Simulation summary

crystal & symmetry & system & functional & volume [Å³ per atom] & observed \\
\hline
monoclinic Bi$_{7}$Cs$_{3}$Se$_{12}$ & Cm, no. 8 & ε_[100] = +1%, uniaxial & PET-OMat-S+D3(BJ) (machine-learned potential) & 32.9 & unstrained Bi7Cs3Se12 (Cm): volume 33.29 Å³/atom (293 K, diffraction) \\
trigonal ZrHfS$_{4}$ & P$\bar{3}$m1, no. 164 & ε$_{biax}$ = +3% in the (0001) plane & PBE+D3(BJ) & 22.7 & - \\
rhombohedral copper antimony ditelluride (CuSbTe$_{2}$) & R3m, no. 160 & 6 GPa & LDA & 22.8 & - \\
trigonal Mg$_{4}$SeTe$_{3}$ & P3m1, no. 156 & - & PBE & 32.5 & - \\
orthorhombic GaIn$_{3}$P$_{4}$ & Amm2, no. 38 & ε$_{biax}$ = +1.5% in the (001) plane & PBEsol & 24.3 & - \\
Ca3PbF8 & Cmmm & -1.5% biaxial strain in the (001) plane & PBE & 14.7 & - \\
tetragonal Ca$_{5}$OSe$_{4}$ & I4/mmm, no. 139 & 2 GPa & optB88-vdW & 23.1 & - \\
hcp gold & - & ε$_{biax}$ = +0.5% in the (11$\bar{2}$0) plane & PBE & 18.0 & unstrained Au (P63/mmc): volume 17.77 Å³/atom (diffraction) \\
Pb2SeTe & P-4m2 & - & PBE & 44.9 & - \\
spinel zinc indate & Fd$\bar{3}$m, no. 227 & ε_[110] = -2%, uniaxial & PBEsol & 12.6 & - \\
tetragonal Al$_{2}$CuTa & I4/mmm, no. 139 & - & PBEsol & 15.1 & - \\
Sn2GeSi & C2/m & +3% biaxial strain in the (100) plane & GFN1-xTB (tight binding) & 28.3 & - \\
tetragonal Cd$_{2}$Cu$_{2}$N & P4/mmm, no. 123 & - & PBEsol & 15.1 & - \\
TiZn & Pm-3m & at 9 GPa & PBE & 14.5 & - \\
orthorhombic MoV$_{2}$TaSi$_{4}$ & Pmmm, no. 47 & 4 GPa & PET-OMat-S (machine-learned potential) & 13.8 & - \\
monoclinic W$_{5}$S$_{6}$Se$_{4}$ & Cm, no. 8 & ε$_{biax}$ = -1.6% in the (001) plane & GFN1-xTB (tight binding) & 17.2 & - \\
CuAu-I ordered InGaAs2 & P-4m2 & -0.8% biaxial strain in the (001) plane & r2SCAN & 25.3 & - \\
monoclinic V$_{2}$Ti$_{2}$CN & C2/m, no. 12 & - & GFN1-xTB (tight binding) & 11.1 & - \\
trigonal Sb$_{4}$Al$_{2}$P$_{3}$As$_{3}$ & P3m1, no. 156 & 2 GPa & PBE+D3(BJ) & 25.7 & - \\
cubic NbWSrTlO$_{6}$ & F$\bar{4}$3m, no. 216 & - & r2SCAN & 13.0 & - \\
rhombohedral Ga$_{7}$P$_{4}$As$_{3}$ & R3, no. 146 & ε$_{biax}$ = +1% in the (0001) plane & PET-MAD-S 1.6 (machine-learned potential) & 21.6 & - \\
hexagonal MoHfN$_{2}$ & P$\bar{6}$m2, no. 187 & ε$_{biax}$ = -2% in the (0001) plane & PBE & 10.7 & - \\
tetragonal Co$_{2}$FeMn & P4/mmm, no. 123 & - & MEAM (force field) & 11.5 & - \\
rhombohedral Al$_{2}$NP & R3m, no. 160 & ordering with Pm symmetry, 50% of pairs unlike & r2SCAN & 15.0 & - \\